First-principles data

B3LYP predicts that B1 MgO has a theoretical energy gap of 7.04 eV. When MgO (Fm-3m) is measured, the band gap is 7.83 eV. PET-OMat-S (machine-learned potential) predicts that Li3Fe3NbO8 [R-3m] (+1.5% uniaxial strain along [0001]) has an elastic strain energy of 0.937 meV atom⁻¹ and a stress along the uniaxial loading direction (positive for tension) of 1.871 GPa. DFT-PBEsol predicts that CdZn₂In₂O₆ [R3m, no. 160] ((11-20) plane strained biaxially by +1.6%, remaining dimensions unchanged) (remark: doubtful) has a harmonic mean of the directional hole effective masses of 0.930 m₀ and an elastic strain energy of 5.664 meV atom⁻¹. DFT-PBE predicts that GaAlO3 [R3] (+1.5% biaxial strain in the (0001) plane) has an elastic strain energy of 6.203 meV atom⁻¹ and a half-trace of the in-plane stress tensor (compression negative) of 6.946 GPa. MACE-MPA-0+D3(BJ) (machine-learned potential) predicts that SiSn [Imm2, no. 44] (biaxially strained by -1.2% in the (001) plane) has an elastic strain energy of 1.738 meV atom⁻¹ and a half-trace of the in-plane stress tensor (compression negative) of -0.874 GPa. DFT-PBE gives HFeSe₂ [Pnnm, no. 58] (biaxially strained by +2% in the (001) plane) an electronic density of states near the Fermi level (within about 0.2 eV) of 0.547 states/eV per atom, a degree of spin polarisation around EF of -23.95 %, a largest local magnetic moment (spin contribution) of 0.966 μB, an elastic strain energy of 6.288 meV atom⁻¹ and a half-trace of the in-plane stress tensor (compression negative) of 3.022 GPa. DFT (LDA) predicts that ZnHgSTe [R3m, no. 160] (at the lattice parameters of CdHgSTe) has a softest optical mode frequency at q = 0 (negative if unstable) of 36.99 cm^-1. DFT (LDA) predicts that AlPO₄ [P2₁, no. 4] (biaxially strained by -1.5% in the (010) plane) has a theoretical min. direct gap of 5.879 eV. DFT-PBE predicts that delafossite PdCoO2 [R-3m] (at 12 GPa) has a unit-cell edge length a of 2.798 Å, a unit-cell parameter c of 17.67 Å, a theoretical density of 8.207 g/cm3, an average nearest-neighbour interatomic distance of 1.906 Å, a shortest O nearest-neighbour distance of 1.882 Å and a longest O bond length in the first coordination shell of 1.979 Å. Experiment gives PdCoO2 (delafossite 3R, R-3m) at ambient pressure a = 2.831, c = 17.746 Å (hexagonal setting, powder X-ray diffraction). DFT (r2SCAN) gives fluorite-type SnO₂ [Fm-3m, no. 225] a cell volume per atom of 10.8 Å³/atom. Experiment gives SnO2 (P42/mnm) a volume of 11.91 Å³/atom (diffraction). DFT-PBEsol gives Ti₂AuCu [P4mm, no. 99] an electronic density of states near the Fermi level (within about 0.2 eV) of 0.554 states/eV per atom and a ⟨vF⟩ of 3.904 10⁵ m/s. PET-MAD-S 1.6 (machine-learned potential) gives orthorhombic tridymite (SiO₂) [C222₁, no. 20] ((001) plane strained biaxially by +2.4%, remaining dimensions unchanged) an elastic strain energy of 3.344 meV atom⁻¹ and a half-trace of the in-plane stress tensor (compression negative) of 1.615 GPa. revTPSS predicts that GaAlN₂ [P3m1, no. 156] (biaxially strained by +0.5% in the (0001) plane) (remark: doubtful: it includes the strain energy of another functional's geometry) has an elastic strain energy of -0.330 meV atom⁻¹. DFT (r2SCAN) predicts that GeSO₃ [P2₁/m, no. 11] has a me* of 0.89 m₀. DFT-PBE gives Pd₂Ir₂GeSi₃ [Pm, no. 6] an enthalpy of formation of -0.56 eV atom⁻¹. GFN1-xTB (tight binding) predicts that NbMoS3Se [P3m1] (+3.6% biaxial strain in the (0001) plane) has a cell volume per atom of 18.5 Å³/atom. DFT-PBE gives CrCTe [Cmc21] (on the lattice of MoCTe) a total magnetic moment per atom of 0.74 Bohr magnetons per atom. revPBE predicts that Be₃Al [P-6m2, no. 187] has a theoretical energy gap of 0.00 eV. PW91 gives LiNbF₆ [R-3, no. 148] a cell volume per atom of 15.6 Å³/atom. DFT-PBE gives Ni3S2 [R32] a unit-cell edge length a of 5.725 Å, a unit-cell parameter c of 7.131 Å, a theoretical density of 5.912 g/cm3, an average nearest-neighbour interatomic distance of 2.255 Å, a shortest Ni nearest-neighbour distance of 2.255 Å and a longest Ni bond length in the first coordination shell of 2.537 Å. In experiments on it, a = 5.73, c = 7.125 Å (heazlewoodite) and the density is 5.82 g/cm³ (heazlewoodite, measured specific gravity, natural mineral). DFT-PBEsol predicts that YSc₂N₃ [P-3m1, no. 164] has a softest optical mode frequency at q = 0 (negative if unstable) of 151.3 cm^-1. SCAN predicts that AuInCl₄ [C2/m, no. 12] (under an applied pressure of 2 GPa) has a theoretical energy gap of 1.23 eV. B3LYP gives CaCd₂Sb₂ [P-3m1, no. 164] (remark: doubtful: the step to a band edge, which was taken from another method's bands, may not hold here) a theoretical min. direct gap of 1.166 eV. DFT (LDA) gives Mg₂HgZnTe₄ [R3m, no. 160] a me* of 0.08 m₀.